{"compound": "IrI2F2", "space_group": "Cmmm", "method": "r2SCAN, from the optical spectrum", "ω_p,intra [eV]": 3.18}
{"compound": "LiB6C", "space_group": "Amm2", "system": "gap: G0W0, wavelength: 1550, thickness: 500", "method": "r2SCAN with independent particles and G0W0's gap, at 1550 nm", "index of refraction at λ = 1550 nm (if hν is below the direct bandgap)": 2.58, "optical birefringence at λ = 1550 nm (provided ħω is below the direct bandgap)": 0.326}
{"compound": "AlNaGeO4", "space_group": "I-4", "method": "r²SCAN", "piezoelectric d coefficient for hydrostatic loading [pC/N]": 0.0, "largest shear piezoelectric strain constant [pC/N]": 28.4, "highest piezoelectric coupling k² for thickness-shear vibration [%]": 15.5}
{"compound": "Ca2GaGeN", "space_group": "P21/m", "method": "r²SCAN", "density ρ [g/cm^3]": 3.89, "E_hull (compound itself excluded from the hull) [meV per atom]": -25, "crystal binding energy relative to isolated atoms [eV/atom]": 3.98}
{"compound": "InAg2S2I", "space_group": "Cmc2_1", "method": "r2SCAN+rVV10", "computed E_g^dir [eV]": 0.49}
{"compound": "LiGe", "space_group": "I4_1/amd", "method": "r2SCAN, for the best-conducting or the mean polarisation", "lowest plasmon energy (best-conducting or mean polarization) [eV]": 15.41}
{"compound": "ullmannite-type IrSbSe", "method": "r²SCAN", "net magnetic moment μ [μB/atom]": 0.00}
{"compound": "AgKO", "space_group": "Cmme", "experiment": "AgKO (I-4m2): volume = 22.20 Å³/atom (diffraction)", "method": "r²SCAN", "mean atomic volume [Å³/atom]": 19.9}
{"compound": "CsRb2K2F5", "space_group": "Immm", "method": "r2SCAN+rVV10", "remark": "without LO-TO splitting", "ω_max(Γ) [cm⁻¹]": 284}
{"compound": "Pd4Zr3As4", "space_group": "I-42m", "method": "r2SCAN+rVV10", "mean atomic volume [Å³/atom]": 20.1}
{"compound": "Pb2CaBr6", "space_group": "Immm", "method": "r²SCAN", "high-frequency dielectric constant": 4.52, "wavenumber of the softest optical phonon [cm⁻¹]": 23, "highest phonon frequency [cm⁻¹]": 175}
{"compound": "SnCuDy3Se7", "space_group": "P6_3", "method": "HSE", "remark": "4f levels left out", "computed bandgap [eV]": 1.91}
{"compound": "TmMgPb", "space_group": "I4/mmm", "method": "r²SCAN", "remark": "4f moments left out", "net magnetic moment μ [μB/atom]": 0.00}
{"compound": "CoYC2", "space_group": "Amm2", "method": "r²SCAN", "lowest intraband plasma frequency over all polarization directions [eV]": 1.93, "max. eigenvalue of the ω_p tensor [eV]": 2.31, "r.m.s. velocity on the Fermi surface [10⁵ m/s]": 2.42, "ρ_0λ [10⁻¹⁶ Ω m²]": 28.9, "best-axis ρλ product [10⁻¹⁶ Ω m²]": 22.0, "ρ × λ (worst-case axis) [10⁻¹⁶ Ω m²]": 35.1}
{"compound": "palladinite (PdO)", "method": "r2SCAN+rVV10", "net magnetic moment μ [μB/atom]": 0.00}
{"compound": "Y2LaSi", "space_group": "R-3m", "method": "r²SCAN", "computed bandgap [eV]": 0.00}
{"compound": "PbB2O4", "space_group": "Pbcn", "experiment": "PbB2O4 (phase not stated): density = 5.598 g/cm³ (293 K, anhydrous)", "method": "r²SCAN", "density ρ [g/cm^3]": 5.55, "E_hull (compound itself excluded from the hull) [meV per atom]": 25, "crystal binding energy relative to isolated atoms [eV/atom]": 6.04}
{"compound": "zircon-type ScPO4", "space_group": "I41/amd", "method": "the Bethe-Salpeter equation (on r2SCAN's bands)", "BSE binding energy of the lowest singlet exciton [eV]": 1.241, "energy of the first bright exciton relative to the lowest singlet exciton [meV]": 69, "first bright exciton's total oscillator strength [per nm³]": 1.57, "E(S_1) − E(T_1) [meV]": 15.2}
{"compound": "Bi3TlO4I2", "space_group": "Amm2", "method": "at 0 K, r2SCAN", "max. clamped EO coefficient r_ij [pm/V]": 10.79, "maximum clamped electro-optic figure of merit n³r [pm/V]": 161.5, "maximum clamped n³r/ε (ε along the applied field) [pm/V]": 4.55}
{"compound": "CdClF", "space_group": "R-3m", "method": "HSE", "computed bandgap [eV]": 4.50}
{"compound": "In2ScCl4F", "space_group": "P4/mmm", "method": "r2SCAN+rVV10 with independent particles and HSE06's gap, at 589 nm", "optical birefringence at λ = 589 nm (provided ħω is below the direct bandgap)": 0.015, "index of refraction at λ = 589 nm (if hν is below the direct bandgap)": 2.16}
{"compound": "Be2LiF5", "space_group": "P2_1", "method": "r2SCAN+rVV10", "density ρ [g/cm^3]": 2.36, "E_hull (compound itself excluded from the hull) [meV per atom]": 21, "crystal binding energy relative to isolated atoms [eV/atom]": 5.16}
{"compound": "La2PbS4", "space_group": "I-42d", "method": "r2SCAN+rVV10", "minimum optical phonon frequency at q = 0 [cm⁻¹]": 37, "frequency of the highest optical mode at the Γ point (LO–TO splitting included) [cm⁻¹]": 295}
{"compound": "AlYSi", "space_group": "Cmcm", "method": "r2SCAN+rVV10", "computed bandgap [eV]": 0.00}
{"compound": "columbite Nb2MgO6", "experiment": "volume = 11.31 Å³/atom (diffraction)", "method": "r2SCAN+rVV10", "mean atomic volume [Å³/atom]": 11.2}
{"compound": "ScBiO3", "space_group": "C2/c", "method": "HSE", "ΔH_f [eV/atom]": -2.39}
{"compound": "Ag2BaAs4", "space_group": "I4/mmm", "method": "r2SCAN+rVV10", "net magnetic moment μ [μB/atom]": 0.00}
{"compound": "BiI2Br", "space_group": "Immm", "method": "r2SCAN+D4", "minimum eigenvalue of the hole effective-mass tensor [m_0]": 0.88, "maximum eigenvalue of the hole effective-mass tensor [m_0]": 1.77, "splitting between the top two valence bands at the VBM [eV]": 0.77, "average in-plane hole effective mass [m_0]": 1.08}
{"compound": "CdAg4Ti3Li2(001) surface", "space_group": "P4/mmm", "system": "another cut of the same face", "method": "r²SCAN", "surface formation energy [J m-2]": 0.88}
{"compound": "MgCaAs2O7", "space_group": "C2", "system": "gap: G0W0", "method": "the Bethe-Salpeter equation (on r2SCAN's bands, from G0W0's gap)", "computed energy of the lowest optically active exciton (with E_g from G0W0) [eV]": 6.00}
{"compound": "RuThSi3", "space_group": "I4mm", "method": "r2SCAN, Reuss's bound at 300 K", "Reuss bulk modulus K_R at 300 K (r2SCAN) [GPa]": 132.3}
{"compound": "Bi4Pt3Te2", "space_group": "P31m", "method": "optB86b-vdW", "mean atomic volume [Å³/atom]": 26.5}